Calculated properties

Calculations on Ge2SiN4 (space group Cc) (-2% uniaxial strain along [010]) with PBEsol (remark: without LO-TO splitting) yield a highest phonon wavenumber at q = 0 (without LO–TO splitting) of 899 cm^-1.
In the lab, InSe (P63/mmc) shows a highest zone-centre phonon of 227 cm⁻¹ (micro-Raman at room temperature). With r²SCAN+rVV10, we obtain for β-InSe (remark: without LO-TO splitting) a highest phonon wavenumber at q = 0 (without LO–TO splitting) of 228 cm^-1.
Calculations on ordered CdS0.5Se0.5 (space group P-4m2) with PBE (remark: without LO-TO splitting) yield a highest phonon wavenumber at q = 0 (without LO–TO splitting) of 236 cm^-1.
When unstrained GaAs (F-43m) is measured, the highest zone-centre phonon is 269.1 cm⁻¹ (polycrystal, 295 K, micro-Raman). With GFN1-xTB (tight binding), we obtain for zinc-blende GaAs (ε = +3% along [110], all other strain components zero) (remark: without LO-TO splitting) a highest phonon wavenumber at q = 0 (without LO–TO splitting) of 208 cm^-1.
Measurements on unstrained ZrTiO4 (alloy, Pbcn) find a highest zone-centre phonon of 799 cm⁻¹ (Raman spectroscopy). With PET-OMAD-S (machine-learned potential), we obtain for ZrTiO4 (space group Cmmm) (+1.6% biaxial strain in the (100) plane, other dimensions held) (remark: without LO-TO splitting) a highest phonon wavenumber at q = 0 (without LO–TO splitting) of 740 cm^-1.
With PET-OMat-S (machine-learned potential), we obtain for CrAuTe2 (space group P-3m1) (remark: without LO-TO splitting) a highest phonon wavenumber at q = 0 (without LO–TO splitting) of 173 cm^-1.
With PET-OMAD-S (machine-learned potential), we obtain for Bi5Sb3 (space group R3m) (remark: without LO-TO splitting) a highest phonon wavenumber at q = 0 (without LO–TO splitting) of 116 cm^-1.
Calculations on B2 AlNi (space group Pm-3m) (under 4.5 GPa pressure) with r2SCAN (remark: without LO-TO splitting) yield a highest phonon wavenumber at q = 0 (without LO–TO splitting) of 324 cm^-1.